First-principles data

Calculations on NaLiSb2F12 [R-3m] with PBE yield an electron band mass of 0.97 mₑ.

With r2SCAN, we obtain for Mn3FeSi2O8 [P21] a maximum local spin moment of 4.560 Bohr magnetons.

With HSE06@PBE, we obtain for ε-GaSe (-1.2% strain applied along the [11-20] axis) a calculated bandgap of 1.65 eV. Measurements on unstrained GaSe (layered bulk, P-6m2) find a band gap of 2.1 eV (photoluminescence).

Calculations on Mn2Co3Ni3 [P-4m2] with PBEsol yield a volume of 10.5 Å^3/atom.

With r2SCAN+D3(BJ), we obtain for α-LiAlO2 [R-3m] (+1.5% (0001) biaxial strain) a hole eff. mass (directional harmonic avg.) of 1.756 mₑ.

With PBEsol, we obtain for tetragonal HfO2 (P = 7.5 GPa) a calculated bandgap of 4.56 eV. As measured, HfO2 (monoclinic, P21/c) at ambient pressure has a band gap of 5.7 eV.

Calculations on CoPt3GeSi3 [Pm] (at 4 GPa) with PBE yield a volume of 14.4 Å^3/atom.

Calculations on CuAu-I ordered GaInAs2 (P = 1.5 GPa) with MACE-MPA-0 (machine-learned potential) yield a lowest Γ-point phonon frequency excluding acoustic modes (imaginary reported as negative) of 62.18 1/cm.